BiCoO(PO4) (P21/c): calculated and measured properties

Volume. Calculations give 12.84 Å³/atom with r²SCAN+U. In the lab it is 12.66 Å³/atom (diffraction) and 12.71 Å³/atom (293 K, diffraction).